Computed values

crystal & space group & method & calculated E$_g$ (direct) [eV] & experiment \\
\hline
NiWO4 & P2/c & hybrid DFT (HSE06) & 4.05 & NiWO4 (P2/c): smallest direct gap 3.0 eV (nanostructure, UV-Vis-NIR absorbance) \\